Simulation summary

| Formula | Space group | Case | Theory | Remark | Result | measured |
|---|---|---|---|---|---|---|
| AlSb (aluminum antimonide) | - | - | PBE+D3(BJ) | - | shear modulus (Hill average) 29.49 GPa; Young's modulus (Hill average) 74.97 GPa; elastic constant C11 81.49 GPa; elastic constant C12 41.13 GPa; elastic constant C44 38.02 GPa; Poisson's ratio (Hill average) 0.271 | shear modulus 31.1 GPa (zincblende, isotropic polycrystal average), Young's modulus 83 GPa (polycrystal, 298 K), C11 89.39 GPa (sphalerite, 300 K, ultrasonic wave propagation), C12 44.2 GPa (ZnS type, single crystal, adiabatic), C44 41.6 GPa (cubic ZnS structure), Poisson's ratio 0.268 (isotropic average of measured elastic constants) |
| Fe6NiPt | P4/mmm | 2 + 2 superlattice | EAM (force field) | doubtful: it relaxed to a cell whose proportions differ from the given one's by over 8% | volume 11.6 Å³/atom | - |
| SnSiCS | - | nanosheet, two layers, parallel, Sn over Sn | GGA-PBEsol | doubtful: the gap is so narrow that the bands may be crossed or inverted | calculated smallest direct gap 0.459 eV | - |
| MoTe2 | - | sheet, two layers, turned 180°, Te over a hollow | rev-vdW-DF2 | doubtful | spacing of the two layers' centres 7.219 Å | - |
| Pt3Se4Te2 | - | nanosheet, two layers, parallel, Se over Pt | PBE+D3(BJ) | - | lattice constant a 3.855 Å; mean distance to the nearest neighbour 2.579 Å; height between the outermost atoms 27.85 Å; spacing of the two layers' centres 15.29 Å | - |
| Sc2YN3 | P-3m1, no. 164 | - | DFT-LDA | - | energy of formation -2.19 eV/atom | - |
| LaTeF | P63mc | - | GGA-PBEsol | - | hole mass (harmonic mean over directions) 0.881 m_e; shear modulus (Hill average) 10.74 GPa; Young's modulus (Hill average) 30.23 GPa; elastic constant C11 82.15 GPa; elastic constant C12 46.12 GPa; elastic constant C13 28.90 GPa | - |
| ordered Hf0.5Ti0.5Ta0.5Nb0.5N2 | P2, no. 3 | 2 + 2 superlattice | r²SCAN | - | density of states within about 0.4 eV of the Fermi level 0.382 states/eV per atom | - |